- TiHfO4 (F-43m): hybrid DFT (HSE06) computed direct band gap 5.596 eV
- WMoN2 (P3m1), -3% biaxial strain in the (0001) plane: DFT-PBE lattice strain perpendicular to the (0001) planes 1.704 %
- tetragonal TiVO4 (No. 119), starting from the F222 structure: DFT-PBE ρ 3.969 g cm⁻³, average nearest-neighbor distance ⟨d_NN⟩ 1.929 Å, cell parameter a 3.771 Å, unit cell dimension c 9.577 Å, shortest V–X distance (X any atom) 1.922 Å
- Al2Cu (P-3m1), +4.5% biaxial strain in the (11-20) plane, other dimensions held: DFT-PBE density of states within about 0.2 eV of the Fermi energy 0.264 states/eV per atom, average v_F 10.37 10⁵ m/s, strain energy E_s 40.19 meV per atom, half-trace of the in-plane stress tensor (compression negative) 8.590 GPa
- cubic Te (No. 221): revTPSS density of states within about 0.2 eV of the Fermi energy 0.547 states/eV per atom, average v_F 16.24 10⁵ m/s
- SrNb2C2 (P2/m), -1% biaxial strain in the (010) plane: DFT (LDA) density of states within about 0.2 eV of the Fermi energy 0.488 states/eV per atom
- rhombohedral Ca2P (No. 166): DFT (LDA) volume per atom 32 Å³ per atom
- WTaCuAl5 (P4/mmm): SevenNet-l3i5 (machine-learned potential) volume per atom 15 Å³ per atom
- orthorhombic W2MoO9 (No. 65), [010], [100] shear strain component = +2.25%: PBE0@PBE computed direct band gap 3.155 eV
- rhombohedral GaAlSb2 (No. 160): DFT-PBE Debye temperature Θ_D from the average sound velocity 264.0 K
- GaAl3As4 (P2/m): DFT-PBE density of states within about 0.2 eV of the Fermi energy 0.312 states/eV per atom
- Cd3ZnS4 (P-43m), +0.5% biaxial strain in the (001) plane: HSE06@PBE computed VBM–CBM gap 2.3 eV
- CaPt5 (P6/mmm): DFT-PBEsol volume per atom 18 Å³ per atom
- monoclinic Zr3Ti4N7 (No. 12), under uniaxial strain of +0.8% in the [001] direction: DFT-PBEsol largest N–ligand distance in the first coordination shell 2.307 Å, mean ε_trans -0.172 %
- tetragonal Ba2ZrHfO6 (No. 123): SevenNet-0 (machine-learned potential) enthalpy of formation -3.3 eV/atom
- orthorhombic VS (No. 62): DFT-PBE volume per atom 14 Å³ per atom; vs lab value: volume 14.11 Å³/atom (diffraction)
- HfZrVN3 (P3m1): DFT (r2SCAN) (remark: doubtful) enthalpy of formation -1.7 eV/atom
- monoclinic Ti2WPtSi4 (No. 6): DFT-PBE volume per atom 15 Å³ per atom
- rhombohedral Al8C5 (No. 166): rev-vdW-DF2 (remark: doubtful: it includes the strain energy of another functional's geometry) enthalpy of formation 0.1 eV/atom
- cubic MnCoPb (No. 216): DFT (LDA) magnetization M 1.1 μB per atom
- ZrSnSe4, freestanding sheet: DFT (r2SCAN) work function Φ 6.0 eV
- monoclinic PbMg2SeTe2 (No. 8), at the lattice parameters of PbCd2SeTe2: optB86b-vdW+U computed direct band gap 1.563 eV
- cubic MnGa4 (No. 229): DFT-PBEsol volume per atom 17 Å³ per atom
- orthorhombic LiGaAsCl (No. 24), under biaxial strain of +2% in the (010) plane, other dimensions fixed: DFT-PBEsol strain energy E_s 3.051 meV per atom, half-trace of the in-plane stress tensor (compression negative) 1.128 GPa
- trigonal MgGeN2 (No. 156): PBEsol+D3(BJ) softest optical mode frequency at q = 0 (negative if unstable) 148.6 cm-1
- zinc-blende BP (F-43m): PBE+D3(BJ) orientationally averaged electronic relative permittivity ε_r,∞ 9.149; vs lab value: electronic permittivity 7.8 (300 K)
- Li2SrSnS4 (I-42m), at 3 GPa: DFT-PBEsol volumetric strain -6.226 %
- tetragonal BaYAgCuO5 (No. 99): SCAN spin polarization P close to the Fermi level -25.99 %, maximum local spin moment 0.317 μB
- hexagonal IrRh2Co9 (No. 189), (0001) plane strained biaxially by +2.25%: DFT-PBE spin polarization P close to the Fermi level -36.69 %, maximum local spin moment 1.790 μB, strain energy E_s 15.91 meV per atom, half-trace of the in-plane stress tensor (compression negative) 9.213 GPa
- SnGeSe2, sheet, +0.8% uniaxial strain in its plane, at right angles to a shortest lattice vector: GLLB-SC (remark: doubtful: the k-points may have missed a band edge, or a crossing of bands) computed VBM–CBM gap 1.5 eV
- orthorhombic TiSiO4 (No. 65): MACE-MPA-0 (machine-learned potential) volume per atom 9 Å³ per atom
- TaTe2, sheet, +4.5% biaxial strain in its plane: DFT-PBE (remark: without LO-TO splitting) highest phonon wavenumber at q = 0 (without LO–TO splitting) 180 cm-1